Crystal & Symmetry & System & Functional & Remark & Result & lab value \\
\hline
rutile chromium dioxide & - & (001) face, 7.3 Å thick film & PBE & - & valence band maximum below the vacuum level 6.43 eV & - \\
4H-silicon carbide & - & (10-10) face, 10.7 Å layer with hydrogen surface passivation & r2SCAN & - & valence band maximum below the vacuum level 5.17 eV & - \\
LiBeAs & P4/nmm, #129 & (100) face, 7.5 Å thick film & PBE & - & E_vac − E_CBM 2.82 eV & - \\
ordered Si0.5Sn0.5 & P-6m2, #187 & - & PBEsol & - & atomic volume 26.8 Å3/atom & - \\
Li2CP2 & Fmmm, #69 & - & HSE06@PBE & - & calculated VBM–CBM gap 1.48 eV & - \\
Ca2CuO3 & Immm & (010) surface, 5.7 Å film & revPBE & - & E_vac − EF 3.21 eV & - \\
MnNiGe & P6_3/mmc, #194 & Al replacing Ge, doped with 25% aluminum, biaxially strained by -2% in the ordered crystal's own (0001) plane & SCAN & - & N(E) within ~0.4 eV of EF 0.465 states/eV per atom; spin polarisation near the Fermi level -34.36 %; total magnetization of the cell 15.06 Bohr magnetons; maximum spin magnetic moment on a single atom 3.662 Bohr magnetons & - \\
ordered Ta0.5Nb0.5N & Imm2, #44 & neutral Ta-site vacancy, 32-atom host supercell & PBE & - & N(E) within ~0.4 eV of EF 0.228 states/eV per atom & - \\
ordered Si0.5Ge2.5N4 & Pm, #6 & - & SevenNet-l3i5 (machine-learned potential) & - & atomic volume 12.3 Å3/atom & - \\
LiZnSb & P63mc & (11-20) surface, 4.3 Å film & PBEsol & - & calculated VBM–CBM gap 0.95 eV & - \\
CaTi2O5 & Pmmn, #59 & (010) face, 17.6 Å thick film & HSEsol & - & valence band maximum below the vacuum level 7.84 eV & - \\
Co3NiSi8 & Pm-3m, #221 & neutral Si antisite on the Co site, 24-atom host supercell, chemical potentials taken from the elemental phases & PBEsol & - & formation energy E_f 3.08 eV & - \\
CaPd2As2 & I4/mmm, #139 & (100) face, 4.3 Å thick film & vdW-DF & - & N(E) within ~0.2 eV of EF 0.457 states/eV per atom & - \\
Zr4AgCu & C2/m, #12 & - & PBEsol & - & N(E) within ~0.2 eV of EF 0.669 states/eV per atom & - \\
zincblende hafnium carbide & - & (110) face, 3.6 Å thick film & LDA & - & valence band maximum below the vacuum level 4.10 eV & - \\
zincblende cadmium selenide & - & (110) face, 8.6 Å thick film & PBE+D4 & - & E_surf 0.43 J/m2 & - \\
Mg2SnGeO6 & R3, #146 & - & PBE & - & calculated VBM–CBM gap 2.99 eV & - \\
AlF3 & Cmcm & Sn substituting for Al (site 1 of 2), 1 in 6 & PW91 & - & calculated largest energy gap near the Fermi level 3.529 eV; calculated HOMO-LUMO gap 0.186 eV & undoped AlF3 (R-3c): band gap = 11.0 eV (approximate value) \\
hexagonal sodium phosphide & P6_3/mmc, #194 & (0001) face, 13.3 Å thick film & HSE03 & - & calculated min. direct gap 0.861 eV & - \\
perovskite barium zirconium sulfide & Pnma, #62 & - & PBEsol & - & formation energy from the elements -1.88 eV per atom & - \\
nickel germanate (Ni2GeO4) & Fd-3m, #227 & - & LDA & doubtful & magnetic moment per atom 0.57 μB/atom & - \\
Hf2IrPtSi2 & Pmc21 & neutral Si interstitial, 24-atom cell, from the pure elements & vdW-DF-cx & doubtful: it includes the strain energy of another functional's geometry & formation energy E_f 4.21 eV & - \\
niobium diselenide (NbSe2) & P6_3/mmc, #194 & nanosheet, 5-layer-thick film & PBE+D3(BJ) & - & E_vac − EF 5.56 eV & NbSe2 (P63/mmc): work function = 5.9 eV \\
C40 tantalum disilicide & - & (0001) face, 10.9 Å thick film & PBE & - & N(E) within ~0.2 eV of EF 0.714 states/eV per atom & - \\
yttrium tantalate (YTaO4) & P2_1, #4 & - & PBEsol & - & bulk modulus K 166 GPa & - \\
K4ZnCSe & R3m, #160 & (11-20) face, 5.5 Å thick film & MACE-MPA-0 (machine-learned potential) & - & E_surf 0.11 J/m2 & - \\
Sr2MgH6 & P-3m1, #164 & (10-10) face, 18.7 Å thick film & PBE & - & E_vac − E_CBM 1.14 eV & - \\
PdPtSTe & Pmm2, #25 & - & PBEsol & - & bulk modulus K 98 GPa & - \\
Ge4S2SeTe & Pm, #6 & P replacing S (site 2 of 2), x_P = 12.5% & PBEsol & - & calculated largest energy gap near the Fermi level 0.210 eV; calculated HOMO-LUMO gap 0.000 eV & - \\
chromium tantalate (CrTaO4) & Cmmm, #65 & (100) face, 6.5 Å thick film & PBEsol & - & N(E) within ~0.2 eV of EF 0.457 states/eV per atom; spin polarisation near the Fermi level 55.12 %; maximum spin magnetic moment on a single atom 2.014 Bohr magnetons & - \\
β-gallium(II) sulfide & - & nanosheet, 1L & HSE06@PBE & - & calculated min. direct gap 3.605 eV & bulk GaS (P63/mmc): smallest direct gap = 2.92 eV (modulated reflectance at room temperature) \\
zinc tin antimonide (ZnSnSb2) & - & thin film exposing the (110) face, ca. 9 Å thick, outermost antimony exchanged for phosphorus & PBE & - & calculated min. direct gap 0.546 eV & - \\